Computed values

formula & space group & system & method & remark & index of refraction & Δn & expt. \\
\hline
8H hexagonal perovskite LiBa$_4$Ta$_3$O$_{12}$ & - & - & PBE0 & of the electrons alone, at long wavelengths & 2.02 & 0.0586 & - \\
rock-salt potassium chloride & - & at the r2SCAN+rVV10 geometry & r2SCAN+rVV10 with independent particles and r2SCAN+rVV10's gap, at 589 nm & - & 1.60 & 0.000 & refractive index 1.49 (at 1064 nm) \\
KIO4 & I41/a & - & RPBE & of the electrons alone, at long wavelengths & 1.54 & 0.0182 & refractive index 1.6205 (tetragonal, at 589 nm) \\
Ba2ZnSi2O7 & C2/c & - & r2SCAN0 & of the electrons alone, at long wavelengths & 1.67 & 0.0208 & - \\
alpha-tin(II) sulfide & - & - & LDA & of the electrons alone, at long wavelengths & 4.44 & 0.450 & SnS (Pnma): refractive index 3.6 (single crystal, doped, infrared reflectivity) \\
chalcopyrite silver thiogallate & I$\bar{4}$2d, #122 & - & HSE06 & of the electrons alone, at long wavelengths & 2.39 & 0.0480 & refractive index 2.4 (chalcopyrite), size of the birefringence 0.053 (single crystal, negative uniaxial) \\
magnesium silicide & Fm$\bar{3}$m, #225 & - & r2SCAN+D3 & of the electrons alone, at long wavelengths & 3.55 & 0.000 & refractive index 4 (at 550 nm, approximate value) \\
zabuyelite (lithium carbonate) & - & - & HSE06 & of the electrons alone, at long wavelengths & 1.51 & 0.139 & refractive index 1.43 (monoclinic, at 589 nm, lower of two listed values) \\
α-lithium zinc phosphate & - & - & revPBE+D3 & of the electrons alone, at long wavelengths & 1.65 & 0.0158 & - \\
zinc-blende aluminium phosphide & F$\bar{4}$3m, #216 & structure relaxed with r2SCAN+D4 & r2SCAN & of the electrons alone, at long wavelengths & 2.70 & 0.000 & refractive index 3.03 (near the band gap wavelength) \\
cubic barium fluoride & Fm$\bar{3}$m, #225 & at the r2SCAN geometry & r2SCAN with independent particles and r2SCAN's gap, at long wavelengths & - & 1.54 & 0.000 & refractive index 1.47 (nominal over transparency range) \\
Ba$_5$Nb$_4$O$_{15}$ & P$\bar{3}$m1, #164 & - & revPBE+D3 & of the electrons alone, at long wavelengths & 2.24 & 0.142 & - \\
B1 lithium chloride & - & - & revPBE+D3 & of the electrons alone, at long wavelengths & 1.74 & 0.000 & refractive index 1.662 (NaCl type, at 589 nm, 291 K) \\
seligmannite PbCuAsS$_3$ & - & - & HSE06+D3 & of the electrons alone, at long wavelengths & 2.88 & 0.0911 & - \\
cubic sodium chlorate & - & - & HSE06 & of the electrons alone, at long wavelengths & 1.48 & 0.000 & refractive index 1.5151 (G0_3, at 589 nm) \\
c-indium(III) oxide & - & - & B3LYP & of the electrons alone, at long wavelengths & 2.04 & 0.000 & refractive index 2.05 (298 K, at photon energy near the band gap) \\
α-NbO2 & I41/a & - & PBE0 & of the electrons alone, at long wavelengths & 2.58 & 0.298 & - \\
rock-salt rubidium bromide & - & - & B3LYP & of the electrons alone, at long wavelengths & 1.52 & 0.000 & refractive index 1.56 (at 488 nm) \\
TbFeO3 & Pnma & - & B3LYP & of the electrons alone, at long wavelengths & 2.31 & 0.0550 & - \\
diindium tritelluride & Imm2, #44 & - & r2SCAN & of the electrons alone, at long wavelengths & 2.95 & 0.0175 & - \\
α-Bi$_2$O$_2$(SeO$_3$) & Aem2, #39 & - & RPBE & it relaxed far from the starting structure; of the electrons alone, at long wavelengths & 2.09 & 0.229 & - \\
monoclinic double perovskite Sr$_2$InNbO$_6$ & - & - & RPBE & of the electrons alone, at long wavelengths & 2.18 & 0.00942 & - \\
CdIn2S4 & Fd-3m & - & BLYP & of the electrons alone, at long wavelengths & 2.80 & 0.000 & refractive index 2.55 \\
CdCl2-type cobalt(II) chloride & - & - & revPBE+D3 & D3 may have made this false; of the electrons alone, at long wavelengths & 2.55 & 0.867 & refractive index 1.51 (at 630 nm) \\
CsCl-type cesium iodide & Pm$\bar{3}$m, #221 & - & RPBE & of the electrons alone, at long wavelengths & 1.70 & 0.000 & refractive index 1.79 (typical value) \\
celestine (strontium sulfate) & Pnma, #62 & at the r2SCAN geometry & r2SCAN with independent particles and G0W0's gap, at 589 nm & - & 1.61 & 0.0181 & refractive index 1.622 (celestine), size of the birefringence 0.009 (celestite, single crystal, at 589 nm) \\
rock-salt quicklime & Fm$\bar{3}$m, #225 & - & HSE06+D3 & of the electrons alone, at long wavelengths & 1.83 & 0.000 & refractive index 1.83 (cubic, at 589 nm, light microscopy) \\
B2 cesium chloride & - & at the r2SCAN+rVV10 geometry & r2SCAN+rVV10 with independent particles and G0W0's gap, at 589 nm & - & 1.63 & 0.000 & refractive index 1.712 (cubic, single crystal, at 300 nm, 298 K) \\
CdI2-type cobalt bromide & - & using the r²SCAN-D3 relaxed structure & HSE06 & on the structure from r²SCAN+D3, of the electrons alone, at long wavelengths & 2.02 & 0.214 & - \\
chalcopyrite cadmium germanium phosphide & - & - & LDA & of the electrons alone, at long wavelengths & 3.60 & 0.0474 & refractive index 3.15 (chalcopyrite, at 10600 nm), size of the birefringence 0.0135 (at 2100 nm, optically positive, prism) \\
CdCl2-type NiI2 & R-3m & - & HSEsol & of the electrons alone, at long wavelengths & 2.35 & 0.413 & - \\
paraelectric antimony sulfide iodide & - & at the r2SCAN+rVV10 geometry & PBEsol & on the structure from r²SCAN+rVV10, of the electrons alone, at long wavelengths & 3.21 & 1.01 & SbSI (phase not stated): refractive index 2.7 (least principal value) \\